{"compound": "orthorhombic perovskite SmScO3", "method": "rev-vdW-DF2", "atomic volume [Å³/atom]": 13, "expt.": "volume 12.70 Å³/atom (diffraction)"}
{"compound": "CsCl-type CsBr", "method": "AM05", "computed minimum vertical gap between the valence and conduction bands [eV]": 4.38, "expt.": "band gap 7.3 eV"}
{"compound": "tetragonal HfAg", "space_group": "P4/nmm, no. 129", "method": "r2SCAN+rVV10, corrected for spin-orbit coupling", "heat of formation [eV atom⁻¹]": -0.1}
{"compound": "alpha-Al2O3", "space_group": "R-3c, no. 167", "method": "revTPSS", "atomic volume [Å³/atom]": 9, "expt.": "volume 8.47 Å³/atom (diffraction)"}
{"compound": "Fe2Mo3O8", "space_group": "P63mc", "method": "B3LYP", "remark": "in its own antiferromagnetic order", "magnetic moment [Bohr magnetons per atom]": 0.0}
{"compound": "C15 LaPt2", "space_group": "Fd-3m", "method": "r2SCAN+D3", "magnetic moment [Bohr magnetons per atom]": 0.0}
{"compound": "orthorhombic SiP", "space_group": "Cmc21", "system": "on the r2SCAN+rVV10 structure", "method": "G₀W₀@HSE06", "computed electronic band gap [eV]": 2.2, "expt.": "band gap 1.71 eV"}
{"compound": "3C-SiC", "method": "PBE0", "atomic volume [Å³/atom]": 10, "expt.": "volume 10.35 Å³/atom (diffraction)"}
{"compound": "Th3P4-type Nd3Te4", "method": "LAK", "heat of formation [eV atom⁻¹]": -1.5}
{"compound": "Ba3Tb2P4S16", "space_group": "Pbcn", "system": "on the r2SCAN structure", "method": "r2SCAN with independent particles and HSE06's gap, where absorption reaches 1 per μm", "remark": "4f levels left out", "computed optical band gap energy [eV]": 3.56}
{"compound": "monoclinic NaSmP2S6", "space_group": "P21/c, no. 14", "system": "single point on the r2SCAN geometry", "method": "HISS", "remark": "4f levels left out", "computed electronic band gap [eV]": 4.3}
{"compound": "MoF5", "space_group": "C2/m", "method": "revPBE", "remark": "it relaxed far from the starting structure", "computed minimum vertical gap between the valence and conduction bands [eV]": 0.45}
{"compound": "orthorhombic Bi2I4O13", "space_group": "P212121, no. 19", "method": "r2SCANh", "atomic volume [Å³/atom]": 16, "expt.": "volume 15.62 Å³/atom (163 K, diffraction)"}
{"compound": "cubic Co3Al2Si3O12", "space_group": "Ia-3d, no. 230", "method": "r2SCAN", "bulk modulus B0 [GPa]": 188}
{"compound": "orthorhombic PdSe2", "method": "BEEF-vdW", "computed minimum vertical gap between the valence and conduction bands [eV]": 0.80}
{"compound": "spinel CoCr2O4", "space_group": "Fd-3m", "method": "PBE+U", "high-frequency dielectric constant": 5.73}